Simulation summary

When 2H-CSi (space group P6$_3$mc) (at 10 GPa) is calculated with PBEsol, the volume is 9.9 Å³/atom. Experiment gives CSi (P63mc) at ambient pressure a volume of 10.34 Å³/atom (diffraction).
When TiWO5 (space group Cc) is calculated with PBE, the volume is 11.8 Å³/atom.